Calculated properties

When Nd₃N₂S (space group P-3m1) is calculated with r²SCAN, the volume is 19.2 Å³/atom.

We ran HSE on PbNb2O6 (space group Pbcn) and found that its volume is 13.7 Å³/atom. In the lab, PbNb2O6 (R3m) shows a volume of 13.62 Å³/atom (diffraction).